DFT results

crystal; symmetry; system; method; remark; result; experiment
α′-Ag3In; Pm-3m; at 2.5 GPa; r2SCAN+D3(BJ); -; average vF 13.02 10⁵ m/s; -
cubic Al3BN4; P-43m, No. 215; -; PET-MAD-S 1.6 (machine-learned potential); -; formation energy referenced to the F-43m phases of BN and AlN 233.3 meV per atom; -
tetragonal Al2GaP3; I-4m2, No. 119; uniaxial [001] strain of +1.6%; r2SCAN+D3(BJ); -; me* 0.34 m0; -
CuWAl6; P4/mmm; -; EAM (force field); -; min. optical phonon freq. at Γ (imag. as negative) 87.00 cm^-1; -
LuN; Fm-3m; -; PBEsol; -; mean atomic volume 13.1 A^3/atom; volume 13.53 Å³/atom (diffraction)
marcasite-type FeSe2; -; under an applied pressure of 2 GPa; PET-OMat-S (machine-learned potential); -; mean atomic volume 16.3 A^3/atom; FeSe2 (Pnnm) at ambient pressure: volume 16.61 Å³/atom (diffraction)
Ti2Cd; I4/mmm; +1.6% biaxial strain in the (001) plane; MACE-MPA-0 (machine-learned potential); -; min. optical phonon freq. at Γ (imag. as negative) 110.0 cm^-1; -
tetragonal Au2Y; I4/mmm, No. 139; -; PET-OMAD-S (machine-learned potential); without LO-TO splitting; maximum zone-center phonon frequency (no LO-TO splitting) 174 cm^-1; -
tetragonal Al2CuNi; P4/mmm, No. 123; -; PBEsol; -; "ρ × λ (directional average) 10.78 10⁻¹⁶ Ω m²; basal-plane resistivity scaling figure of merit (ρ0λ) 10.05 10⁻¹⁶ Ω m²; ρ0λ along c 12.62 10⁻¹⁶ Ω m²; Poisson's ratio (Voigt–Reuss–Hill average) 0.301; longitudinal acoustic velocity (polycrystalline average) 6.419 km s⁻¹; polycrystalline transverse sound velocity 3.426 km s⁻¹"; -
wurtzite MgO; P63mc, No. 186; -; PET-OMAD-S (machine-learned potential); -; mean atomic volume 11.9 A^3/atom; MgO (Fm-3m): volume 9.44 Å³/atom (diffraction)
zinc-blende GaP; -; (001) biaxial strain, ε∥ = +1.6%, ε⊥ = 0; GW (G0W0 from PBE); -; computed smallest direct gap 2.438 eV; unstrained GaP (F-43m): smallest direct gap 2.78 eV (298 K, at zone centre)
2H-SiC; -; shear strain of +2.25% between the [0001] and [11-20] directions; PBEsol; without LO-TO splitting; maximum zone-center phonon frequency (no LO-TO splitting) 827 cm^-1; unstrained SiC (3-layer polytype, F-43m): highest zone-centre phonon 795 cm⁻¹ (Raman)